First-principles data

[DFT-PBE] Cl₄Cs₂I₂Pd (I4/mmm): formation energy = -1.13 eV/atom
[DFT-r2SCAN] O₂Zr (I4/m): formation energy = -3.59 eV/atom [measured: O2Zr (phase not stated): formation enthalpy = -1097.5 kJ/mol (298 K)]
[DFT-r2SCAN] Zr3Pt2CuAl3 (P-62m): formation energy = -0.89 eV/atom
[DFT-r2SCAN] Ru2CrGe (Fm-3m): density = 10.23 g/cm³, energy above competing phases = -165 meV/atom, cohesive energy = 5.29 eV/atom
[DFT-HSE06] Ba₂CsLuO₉Pa₂ (P-3m1): theoretical least direct gap = 5.29 eV
[DFT-r2SCAN] Lu₂O₅Ti (C2/m): formation energy = -3.67 eV/atom
[DFT-r2SCAN] F₃MgTl fluoroperovskite: density = 6.98 g/cm³, energy above competing phases = -1 meV/atom, cohesive energy = 4.36 eV/atom
[DFT-HSE06] Cs₂I₅Tc (P4/mmm): theoretical band gap = 1.34 eV
[DFT-PBEsol] V2As (P4/nmm): formation energy = -0.48 eV/atom
[DFT-r2SCAN] Bi₂Li₃NaPt₂ (R3m): volume = 18.1 Å³/atom
[DFT-r2SCAN] Na4MgNi3O8 (R-3m) (remark: the magnetic order is undecided): largest atomic moment = 0.64 μB, magnetisation = 0.15 T, size of the spin polarisation at Fermi level = 100 %, lead of parallel spins over the best other order = 2 meV per magnetic atom
[r2SCAN+U] Ba₄Mn₂Nb₂O₁₁ (C2/m): magnetic moment = 0.00 μB/atom
[r2SCAN+U] MnO₃S (R-3): volume = 12.9 Å³/atom [measured: volume = 12.82 Å³/atom (diffraction)]
[r2SCAN+U] MnFeO3 (C2/c): density = 4.76 g/cm³, energy above competing phases = 98 meV/atom [measured: MnFeO3 (bixbyite, Ia-3): density = 5.032 g/cm³ (X-ray)]
[DFT-r2SCAN] Hf₂Ni₇Si₅ (I4/mmm): volume = 12.5 Å³/atom
[r2SCAN+rVV10] C₆PtTe₂ (P-3m1): theoretical band gap = 0.00 eV